First-principles data

| crystal | space group | case | lab value | functional | remark | result |
|---|---|---|---|---|---|---|
| Al3In3P2As4 | P3m1 | - | - | HSE06 | - | computed widest band gap in the vicinity of the Fermi level 1.335 eV; computed occupied-unoccupied gap 1.335 eV |
| rutile NiF2 | P42/mnm | Cu substituting for Ni, 1 in 8 | undoped NiF2 (P42/mnm): band gap 9.0 eV | RS-DDH | doubtful | computed widest band gap in the vicinity of the Fermi level 4.367 eV |
| Cu2BaO2 | I41/amd | point defect Hf_Cu, site fraction 1/12 | - | LDA | doubtful | computed widest band gap in the vicinity of the Fermi level 0.553 eV |
| orthorhombic antiperovskite Sr3SiO | - | point defect S_O, site fraction 1/8 | undoped Sr3SiO (Pnma): band gap 0.84 eV (powder, diffuse reflectance) | r2SCANh | - | computed widest band gap in the vicinity of the Fermi level 1.169 eV; computed occupied-unoccupied gap 1.169 eV |
| Zn2SiO4-V | Imma | point defect Cd_Zn (site 2 of 3), site fraction 1/8 | undoped Zn2SiO4 (willemite, R-3): band gap 5.4 eV | r2SCAN+D3(BJ)-ATM | - | computed widest band gap in the vicinity of the Fermi level 2.801 eV; computed occupied-unoccupied gap 2.801 eV |
| ZnC2O4 | P21/c | point defect Hg_Zn, site fraction 1/6 | - | LDA | - | computed widest band gap in the vicinity of the Fermi level 2.880 eV; computed occupied-unoccupied gap 2.880 eV |
| Tl2Au4S3 | Pmmn | - | Tl2Au4S3 (phase not stated): band gap 1.63 eV (direct) | HSE06 | - | computed widest band gap in the vicinity of the Fermi level 1.747 eV; computed occupied-unoccupied gap 1.747 eV |
| Zn3Mg2Se2Te3 | Cm | point defect Cu_Zn (site 1 of 3), site fraction 1/9 | - | HSE06 | - | computed widest band gap in the vicinity of the Fermi level 1.224 eV; computed occupied-unoccupied gap 0.000 eV |